First-principles data

formula & symmetry & system & method & remark & result & experiment \\
\hline
monoclinic Ag2TaNbO6 & #5 & - & GGA-PBEsol & doubtful: the cells may differ in a second way, such as a distortion that only some of them made, so their differences needn't come from the stated change & calculated band gap 1.47 eV & - \\
tetragonal MnCo3 & #123 & +1% isotropic strain within the (001) plane & GGA-PBEsol & doubtful & density of states within about 0.2 eV of the Fermi level 1.125 states/eV per atom & - \\
trigonal selenium & #152 & +3% equibiaxial strain in (0001), other strain components zero & LAK & - & mean electron mass 0.29 m_e & - \\
trigonal Zn2SSe & #156 & - & GLLB-SC & - & calculated band gap 2.49 eV & - \\
cubic GeSiO4 & #216 & - & LDA & doubtful: it includes the strain energy of another functional's geometry & energy of formation -2.21 eV/atom & - \\
cubic TlCr3F10 & #225 & - & PBE+U & - & energy of formation -2.49 eV/atom & - \\
rhombohedral InGaO3 & #148 & +2% isotropic strain within the (0001) plane & PBE+D3(BJ) & - & lowest optical phonon at the zone centre (negative if imaginary) 126.4 cm⁻¹ & - \\
trigonal MgCdZn2S4 & #156 & -3% [0001] uniaxial strain & GGA-PBE & - & hole mass (harmonic mean over directions) 0.516 m_e; energy relative to the unstrained cell 5.841 meV/atom; uniaxial stress, positive in tension -2.661 GPa & - \\
W2MoReS8 & Pmm2 & - & PBE+D3(BJ) & - & lattice constant a 3.138 Å; lattice constant b 12.11 Å; lattice constant c 5.461 Å; density 7.253 g/cm³; mean distance to the nearest neighbour 2.395 Å; shortest distance from Re to its first shell of neighbours 2.367 Å & - \\
orthorhombic CdCoF4 & #65 & - & PBEsol+U & - & calculated band gap 1.96 eV & - \\
α2-trititanium aluminide & - & - & LDA & - & volume 15.6 Å³/atom & volume 16.72 Å³/atom (300 K, diffraction) \\
monoclinic HfTi3N4 & #12 & +1.5% isotropic strain within the (001) plane & GFN1-xTB (tight binding) & - & volume 9.5 Å³/atom & - \\
tetragonal CsZn4As3 & #123 & - & r²SCAN & - & volume 23.3 Å³/atom & volume 23.08 Å³/atom (200 K, diffraction) \\
trigonal PbHgSe2 & #156 & - & GLLB-SC & - & mean electron mass 0.17 m_e & - \\
V2SeS & P-6m2 & - & GGA-PBEsol & not the ground state; doubtful: it includes the strain energy of another functional's geometry & energy of formation -0.66 eV/atom & - \\
gallium nitride & - & - & SCAN & - & volume 11.4 Å³/atom & volume 11.52 Å³/atom (diffraction) \\
Al2NP & P-4m2 & - & GGA-PBEsol & doubtful & density of states within about 0.2 eV of the Fermi level 0.089 states/eV per atom & - \\
rhombohedral AsSbSTe2 & #160 & - & HSE06@PBE & - & calculated smallest direct gap 0.425 eV & - \\
defect chalcopyrite cadmium gallium telluride & #82 & - & HSE06@PBE & - & calculated band gap 1.67 eV & - \\
orthorhombic AgCuAs2S2 & #31 & -3% isotropic strain within the (010) plane & GGA-PBE & - & longest distance from Cu to its first shell of neighbours 2.420 Å; strain normal to the (010) plane 2.585 % & - \\
cubic InAl3As4 & #215 & +0.75% [001] uniaxial strain & RPBE & - & hole mass (harmonic mean over directions) 0.193 m_e & - \\
tetragonal Sr2TiN2Cl2 & #139 & - & GGA-PBE & - & energy of formation -1.70 eV/atom & - \\
MgZnSi2N4 & Pc & +2.4% uniaxial strain along [010] & TPSS & - & calculated smallest direct gap 3.857 eV & - \\
monoclinic In6PAs4Sb & #6 & -1% isotropic strain within the (001) plane & PET-OMAD-S+D3(BJ) (machine-learned potential) & - & volume 27.5 Å³/atom & - \\
orthorhombic Si2GeO6 & #21 & +3% isotropic strain within the (001) plane & GGA-PBE & - & volume 15.2 Å³/atom & - \\
GeHf2O6 & C222 & - & MACE-MPA-0 (machine-learned potential) & - & lowest optical phonon at the zone centre (negative if imaginary) -65.81 cm⁻¹ & - \\
WMo3O12 & - & 2D sheet, +2% equibiaxial in-plane strain & GGA-PBE & doubtful & electron affinity 6.74 eV & - \\
trigonal W2Se3Te & #156 & - & MS2 & - & calculated smallest direct gap 1.144 eV & - \\
rhombohedral TlBe2BO3F2 & #155 & - & HSE & - & calculated smallest direct gap 6.512 eV & - \\
orthorhombic GaAlAs2 & #31 & - & PBEsol+D3 & - & calculated band gap 1.23 eV & - \\
monoclinic HfPdGe2Si2 & #5 & pressure: 5 GPa & GGA-PBEsol & - & density of states within about 0.2 eV of the Fermi level 0.503 states/eV per atom & - \\
trigonal Ga3Sb2As & #156 & -1.5% isotropic strain within the (0001) plane & GGA-PBEsol & - & strain normal to the (0001) plane 0.781 % & - \\